- VAu6Zn in P4/mmm: PBEsol theoretical band-gap energy 0.0 eV
- titanium lead antimonide (Ti4PbSb) in P-6m2: PBEsol+DMFT theoretical band-gap energy 0.0 eV
- AlGaGeLaZn in P4mm: PBEsol theoretical band-gap energy 0.0 eV
- S2SeZn3 in P63mc, under 6 GPa: GW (G0W0@r2SCAN) theoretical band-gap energy 3.3 eV
- stannite Cu2ZnSiS4 in I-42m: MVS theoretical band-gap energy 2.1 eV [experimental value: Cu2ZnSiS4 (phase not stated): optical gap 3.25 eV (300 K, unpolarized light, optical absorption)]
- S5SeV2Zr in Cm: HSE12 theoretical band-gap energy 0.0 eV
- lanthanum tin sulfide (La6Sn3S2) in I4/mmm: HSE06 theoretical band-gap energy 0.0 eV
- Ag4Zn5Al in P4/mmm: HSE06 theoretical band-gap energy 0.0 eV
- Al7As2Sb5 in R3m: mTASK theoretical band-gap energy 1.9 eV
- SSeV in Cm, moments aligned ferromagnetically: r2SCAN+D3(BJ) (remark: doubtful: the gap is so narrow that the bands may be crossed or inverted) theoretical band-gap energy 0.0 eV
- magnesium zinc mercury telluride (Mg2ZnHgTe4) in Aem2: vdW-DF-cx theoretical band-gap energy 1.3 eV
- magnesium aluminum oxide (MgAl10O16) in R3m: WC theoretical band-gap energy 4.6 eV
- β-BMo, +0.5% (100) biaxial strain: HSE06 theoretical band-gap energy 0.0 eV [experimental value: unstrained BMo (β, Cmcm): band gap 0 eV (metallic, no gap)]
- Ir2PtNi in P4/mmm: PBEsol+DMFT theoretical band-gap energy 0.0 eV
- Nb4VRh5 in P4/mmm, +1.5% biaxial strain in the (001) plane: r²SCAN theoretical band-gap energy 0.0 eV
- orthorhombic PW, ε_[010] = +0.75%, uniaxial: r²SCAN theoretical band-gap energy 0.0 eV [experimental value: unstrained PW (Pnma): band gap 0 eV (a metal, no gap)]
- PdMoO4 in P2/c: PBEsol theoretical band-gap energy 0.0 eV
- PF3 in Ama2, +1.5% biaxial strain in the (100) plane: QSGW theoretical band-gap energy 11.3 eV
- lead cadmium telluride (PbCdTe2) in R3m: LDA theoretical band-gap energy 0.6 eV
- yttrium scandium telluride (YSc2Te3) in P-3m1: HSE12s theoretical band-gap energy 0.0 eV
- SrPtCl6 in R-3m: mTASK theoretical band-gap energy 2.3 eV
- C10H2F4O2S in P-1, at 4 GPa: HSE06+D3(BJ) theoretical band-gap energy 4.2 eV
- magnesium silver gallium telluride (MgAgGaTe3) in Cm: evGW0@PBEsol theoretical band-gap energy 1.1 eV
- magnesium zinc cadmium oxide (Mg4ZnCdO6) in C2, ε_[010] = +2%, uniaxial: HSE06 theoretical band-gap energy 3.6 eV
- intermetallic ScLi4Sn in F-43m: r²SCAN theoretical band-gap energy 0.0 eV
- AgScSe4Si in I-4: PBE0 theoretical band-gap energy 3.2 eV
- B2C8N8Zn in P-3m1: PBEsol+D3(BJ) theoretical band-gap energy 5.3 eV
- ruthenium arsenide (RuAs4) in C2221: TASK theoretical band-gap energy 0.6 eV
- As2O8Pb3 in C2/m, lattice parameters set to Pb3P2O8 values: r2SCAN+rVV10 theoretical band-gap energy 3.7 eV
- Rb2K2ZnP2 in R-3m, +3.6% uniaxial strain along [1-100], other dimensions held: RS-DDH theoretical band-gap energy 1.8 eV
- iridium platinum silver oxide (IrPt2AgO6) in R3: HSE06 theoretical band-gap energy 0.7 eV
- vanadium cobalt silicide (V5Co6Si) in Cmmm: PBEsol+DMFT theoretical band-gap energy 0.0 eV